Calculated properties

| crystal | space group | system | functional | average volume per atom [Å³/atom] | lab value |
|---|---|---|---|---|---|
| Y | Fm-3m | at 6 GPa | PBE | 28.6 | Y (P63/mmc) at ambient pressure: volume 33.79 Å³/atom (diffraction) |
| AlGaO3 | R-3, no. 148 | (0001) plane strained biaxially by +0.8% | PBE | 9.5 | - |
| Cd3SeTe2 | I-4m2, no. 119 | - | Stillinger-Weber (force field) | 31.8 | - |
| AlTi2O4 | Fd-3m, no. 227 | under an applied pressure of 3 GPa | GFN1-xTB (tight binding) | 9.2 | - |
| Sn2GeSi7 | R3m, no. 160 | - | PET-OMAD-S (machine-learned potential) | 22.9 | - |
| Ti2MnO4 | Fd-3m, no. 227 | - | r2SCAN | 11.2 | - |
| Na4FeO3 | Cc | no spin | PBEsol | 14.4 | Na4FeO3 (Cc): volume 14.99 Å³/atom (diffraction) |
| Ti4NbZr3Si8 | Pmm2, no. 25 | (010) plane strained biaxially by +0.8% | PET-MAD-S 1.6 (machine-learned potential) | 16.4 | - |
| Th5Sb3 | P63/mcm, no. 193 | under an applied pressure of 2 GPa | r2SCAN+D3(BJ)-ATM | 29.7 | - |
| CoRu2Nb | P4/mmm, no. 123 | - | PBE | 14.0 | - |
| NaTl2MnO3 | P42/mnm | - | PBE+U | 18.8 | - |
| tin(II) bromide (SnBr2) | P-3m1, no. 164 | - | LDA | 31.5 | - |